DFT results

OsNBr (space group P-6m2)
functional: rVV10
density of states N(E) averaged over approximately E_F ± 0.2 eV: 0.858 states/eV per atom

B2 LuAu (space group Pm-3m), -3% biaxial strain in the (111) plane
functional: SCAN
density of states N(E) averaged over approximately E_F ± 0.2 eV: 0.432 states/eV per atom
average Fermi velocity: 8.101 10⁵ m/s
energy relative to the unstrained structure: 24.68 meV per atom
mean in-plane normal stress in the tension-positive convention: -5.929 GPa

elemental tantalum (space group Fm-3m)
functional: r²SCAN
density of states N(E) averaged over approximately E_F ± 0.2 eV: 1.106 states/eV per atom
average Fermi velocity: 5.821 10⁵ m/s

lanthanum titanium trioxide (space group P3m1)
functional: rSCAN
density of states N(E) averaged over approximately E_F ± 0.2 eV: 0.417 states/eV per atom
degree of spin polarisation around E_F: 100 %
highest spin magnetic moment among all atomic sites: 0.930 μB
experiment: LaTiO3 (orthorhombic perovskite, GdFeO3-type, Pnma): ordered moment = 0.57 μB (for Ti, neutron powder diffraction)

NbSTe (space group R3m)
functional: r²SCAN+D3(BJ)
density of states N(E) averaged over approximately E_F ± 0.2 eV: 0.992 states/eV per atom
average Fermi velocity: 2.048 10⁵ m/s

Hf2TiN3 (space group I4/mmm)
functional: PBE
density of states N(E) averaged over approximately E_F ± 0.2 eV: 0.340 states/eV per atom

LaAl2TiO6 (space group P3m1)
functional: r²SCAN+rVV10
density of states N(E) averaged over approximately E_F ± 0.2 eV: 0.211 states/eV per atom

bcc elemental iron
functional: LDA
density of states N(E) averaged over approximately E_F ± 0.2 eV: 1.044 states/eV per atom
average Fermi velocity: 4.201 10⁵ m/s
degree of spin polarisation around E_F: 29.93 %
highest spin magnetic moment among all atomic sites: 1.917 μB
experiment: ordered moment = 2.175 μB (α, for Fe, 300 K, spin moment)

FeVSe2Te2, nanosheet
functional: PBE
remark: doubtful
density of states N(E) averaged over approximately E_F ± 0.2 eV: 0.334 states/eV per atom

Ge3Sn (space group P-4m2), -2.4% uniaxial strain parallel to [110]
functional: LDA
density of states N(E) averaged over approximately E_F ± 0.2 eV: 0.035 states/eV per atom
energy relative to the unstrained structure: 3.578 meV per atom
longitudinal stress in uniaxial tension (+) or compression (−): -1.911 GPa

Co3NiFe4 (space group Im-3m)
functional: PBE
density of states N(E) averaged over approximately E_F ± 0.2 eV: 1.047 states/eV per atom
degree of spin polarisation around E_F: -70.72 %
highest spin magnetic moment among all atomic sites: 2.777 μB

CaBi2Pb (space group P4/mmm), +0.5% uniaxial strain parallel to [100]
functional: TPSS
density of states N(E) averaged over approximately E_F ± 0.2 eV: 0.583 states/eV per atom
average Fermi velocity: 6.901 10⁵ m/s
energy relative to the unstrained structure: 0.010 meV per atom
longitudinal stress in uniaxial tension (+) or compression (−): 0.084 GPa

Al3NPSb (space group P3m1), +3% uniaxial strain along [11-20]
functional: LDA
density of states N(E) averaged over approximately E_F ± 0.2 eV: 0.233 states/eV per atom
energy relative to the unstrained structure: 4.104 meV per atom
longitudinal stress in uniaxial tension (+) or compression (−): 2.228 GPa

NaAlSi (space group P4/nmm)
functional: PBE
density of states N(E) averaged over approximately E_F ± 0.2 eV: 0.150 states/eV per atom

AgCuO2 (space group C2/m)
functional: PBE+rVV10L
density of states N(E) averaged over approximately E_F ± 0.2 eV: 0.347 states/eV per atom
average Fermi velocity: 2.119 10⁵ m/s

NbTe2, sheet
functional: WC
remark: doubtful
density of states N(E) averaged over approximately E_F ± 0.2 eV: 0.735 states/eV per atom

anti-NiAs-type niobium(III) nitride, +2% uniaxial strain parallel to [0001]
functional: PBE
density of states N(E) averaged over approximately E_F ± 0.2 eV: 0.199 states/eV per atom
average Fermi velocity: 4.123 10⁵ m/s
energy relative to the unstrained structure: 7.015 meV per atom
longitudinal stress in uniaxial tension (+) or compression (−): 10.70 GPa

VIrSi2 (space group Pmc21), -1% biaxial strain in the (001) plane
functional: r²SCAN
density of states N(E) averaged over approximately E_F ± 0.2 eV: 0.420 states/eV per atom
energy relative to the unstrained structure: 2.749 meV per atom
mean in-plane normal stress in the tension-positive convention: -3.106 GPa

LaCrO2S (space group P4/mmm)
functional: PBEsol
remark: not the ground state
density of states N(E) averaged over approximately E_F ± 0.2 eV: 0.381 states/eV per atom
degree of spin polarisation around E_F: 89.85 %
highest spin magnetic moment among all atomic sites: 2.649 μB

In2PbP2 (space group Cmcm), -1.6% uniaxial strain parallel to [100]
functional: PBE
remark: doubtful: the k-mesh, or the interpolation on it, may be too coarse
density of states N(E) averaged over approximately E_F ± 0.2 eV: 0.279 states/eV per atom

W4Mo (space group R-3m)
functional: LDA
density of states N(E) averaged over approximately E_F ± 0.2 eV: 0.512 states/eV per atom

HfTiN2 (space group P-6m2), +2% uniaxial strain parallel to [1-100]
functional: PW91
density of states N(E) averaged over approximately E_F ± 0.2 eV: 0.264 states/eV per atom

MgMnGe2N4 (space group Cm)
functional: PBEsol
density of states N(E) averaged over approximately E_F ± 0.2 eV: 0.145 states/eV per atom
degree of spin polarisation around E_F: 57.96 %
highest spin magnetic moment among all atomic sites: 4.097 μB

Lu2CrN2O2 (space group P-6m2), at 3 GPa
functional: PBEsol
density of states N(E) averaged over approximately E_F ± 0.2 eV: 0.122 states/eV per atom
degree of spin polarisation around E_F: 6.64 %
highest spin magnetic moment among all atomic sites: 1.538 μB